Calculated properties

the study of a defect (r²SCAN, against HSE06's band edges) gives interstitial Cd in Al4SiC4 (space group P63mc) an energy of formation of the defect with the Fermi energy at the gap centre, in the growth limit that favours it of 4.77 eV and an interstitial formation energy at mid-gap (elemental reference) of 4.77 eV.
DFT-r2SCAN predicts that the (111) face of W7Mo24Cr (space group Fm-3m) (non-spin-polarized) has a surface energy of 3.29 J/m2.
r²SCAN+rVV10 predicts that Ba3W2O9 (space group R-3c) has a cell volume per atom of 14.6 Å3/atom. In experiments on it, the volume is 14.80 Å³/atom (diffraction).
DFT-r2SCAN gives the (110) face of ErPd2Ge (space group Pnma) a surface energy of 1.30 J/m2.
optB86b-vdW predicts that ZrTiTe4 (space group P2/m) has a heat of formation of -0.79 eV atom⁻¹.
optB86b-vdW predicts that RbTlO (space group C2/m) has a magnetic moment of 0.00 μB per atom.
r²SCAN, against HSE06's band edges predicts that a substitutional Co impurity at the Si site (Co_{Si}) in 9R perovskite barium metasilicate has an acceptor ionisation energy (E_A − E_V) of 0.96 eV and a deepest defect transition level, from the nearer of the VBM and CBM of 2.57 eV.
r²SCAN (on a learned potential's structures, which DFT didn't relax again where its forces were small, with any size correction from that potential's own relaxations) predicts that aluminum tantalate (space group I41md) (ion: Al, by: vacancy, directions: 3) has an aluminum vacancy migration energy for three-dimensional diffusion of 2.47 eV.
r²SCAN+U gives Mn2VO3(PO4) (space group Cm) a cell volume per atom of 12.1 Å3/atom.
DFT-r2SCAN gives the (111) face of Y4Pd12P (space group Im-3m) (remark: on (111), next to Pd and Y) a r²SCAN co-adsorption energy of adjacent CH4 fragments of -0.06 eV.
fully quasi-harmonic phonons in HSE06 (with r²SCAN's k-mesh correction) gives Lu2O2(O2) (space group C2/m) an average linear thermal expansion coefficient at 300 K (HSE06, full QHA) of 7.7 ppm/K.
DD-RSH-CAM gives CASN (space group P21) a calculated DD-RSH-CAM band gap of 5.77 eV. Experiment gives CaAlSiN3 (orthorhombic, Cmc21) a band gap of 4.91 eV.
DFT-r2SCAN predicts that the (02-21) surface of hexagonal elpasolite Cs2NaAlF6 (space group R-3m) (remark: perhaps lowered by a distortion) has a surface energy of 0.43 J/m2.
DFT-r2SCAN gives the (02-21) surface of Mn3FeSi4 (space group R3) a surface energy of 2.04 J/m2.
the study of doping limits (r²SCAN, against HSE06's band edges) predicts that AlSiCN (space group P3m1) has a CBM energy minus n-type Fermi-level pinning energy of 0.73 eV and a Fermi-level limit for hole doping, measured upward from the top of the valence band of 0.70 eV.
DFT-r2SCAN gives the (10-14) face of ScTiN2 (space group R-3m) (remark: on (10−14), next to N and Sc) an E_a(H2* dissociation, r2SCAN) of 0.72 eV, a kinetic barrier to dissociative adsorption of H2 gas with the r2SCAN meta-GGA of 0.605 eV, a r²SCAN co-adsorption energy of adjacent H2 fragments of 0.55 eV and a transition-state energy E_TS for dissociative adsorption of H2 (r²SCAN) of 0.60 eV.
DFT-r2SCAN gives 6H-perovskite Ba3FeRu2O9 a bulk modulus B_0 of 131 GPa.
DFT-r2SCAN gives the (10-10) face of Zr5Sb3P (space group P63/mcm) an electron work function of 4.23 eV.
DFT-r2SCAN gives Ca2PaP3 (space group C2/m) a cell volume per atom of 24.2 Å3/atom.
DFT-HSE06 predicts that scheelite strontium tungstate has a calculated smallest valence-to-conduction band separation at the same k-point of 6.04 eV and a calculated energy gap including spin-orbit interaction of 6.00 eV.
DD-r²SCANH with spin-orbit coupling predicts that In2SeS2 (space group Cc) has an energy by which the lowest direct gap exceeds the band gap with the DD-r2SCANH functional of 0.00 eV.
DFT-r2SCAN predicts that the (11-2) face of La6Ga11TaO28 (space group C2) has a surface energy of 1.16 J/m2.
r²SCAN+rVV10 predicts that Cd3Nb(H2PO3)8·4H2O (space group P1) has a heat of formation of -1.46 eV atom⁻¹.
DFT-r2SCAN predicts that Ba2Fe2OS2F2 (space group I4/mmm) has a magnetic moment of 0.00 μB per atom.